Calculated properties

r2SCAN meta-GGA run on Hg₂Y in P6/mmm, No. 191 finished: formation energy = -0.5 eV per atom
r2SCAN meta-GGA run on WNiB in Pnma finished: formation energy = -0.4 eV per atom
DFT (PBEsol) run on MoTiC₂ in I4₁/amd, No. 141 finished: formation energy = -0.5 eV per atom
r2SCAN+rVV10 run on Bi₆SnPbLiNa in P2₁/m, No. 11 finished: formation energy = -0.1 eV per atom
r2SCAN meta-GGA run on BP₃O₆N₂ in C2, No. 5 finished: formation energy = -1.9 eV per atom
r2SCAN meta-GGA run on W₃V in Fm-3m, No. 225 finished: formation energy = -0.1 eV per atom
r2SCAN meta-GGA run on MoNbTaSi₆ in P2/m, No. 10 finished: formation energy = -0.4 eV per atom
r2SCAN+rVV10 run on Bi₂Cd in P-3m1, No. 164 finished: formation energy = 0.1 eV per atom
r2SCAN meta-GGA run on Lu₂Pb₄O₇ in Iba2, No. 45 finished: formation energy = -2.2 eV per atom
r2SCAN+U run on CrIr2O6 in P42/mnm finished: formation energy = -1.4 eV per atom
DFT (PBEsol) run on NbTiSc₂CN₃ in P6₃mc, No. 186 finished: formation energy = -1.6 eV per atom
r2SCAN meta-GGA run on Be₂ZnTe₃ in Cc, No. 9 finished: formation energy = -0.5 eV per atom
r2SCAN meta-GGA run on CoBe₃S₄ in P3m1, No. 156 finished: formation energy = -1.0 eV per atom
r2SCAN meta-GGA run on Sn₄As₃Se in R-3m, No. 166 finished: formation energy = -0.1 eV per atom
r2SCAN meta-GGA run on beta-NaFeO2-type MgSiN₂ finished: formation energy = -1.4 eV per atom
DFT (PBEsol) run on ReTi₂Si in Ama2, No. 40 finished: formation energy = -0.6 eV per atom
r2SCAN meta-GGA run on Ta₃TiSr₄O₁₂ in P4/mmm, No. 123 finished: formation energy = -3.2 eV per atom
r2SCAN meta-GGA run on AlS in Imm2, No. 44 finished: formation energy = -1.0 eV per atom
r2SCAN meta-GGA run on Be₂Ir₂La in I4/mmm, No. 139 finished: formation energy = -0.5 eV per atom
r2SCAN meta-GGA run on Hf₃B₄O₁₂ in I-43d, No. 220 finished: formation energy = -2.9 eV per atom
r2SCAN+rVV10 run on In₃NaRb₂Te₆ in Ibam, No. 72 finished: formation energy = -0.8 eV per atom
r2SCAN meta-GGA run on Sn₂Ba₆NBr in R-3, No. 148 finished: formation energy = -1.0 eV per atom
HSE06+D3 run on CaSi2 in P63/mmc finished: formation energy = -0.4 eV per atom; vs observed: CaSi2 (6-layer polytype, R-3m): formation enthalpy -0.3918 eV/atom (powder, 298 K, Knudsen effusion mass spectrometry and microbalance)
r2SCAN meta-GGA run on CuAuAl2Te4 in I-4 finished: formation energy = -0.4 eV per atom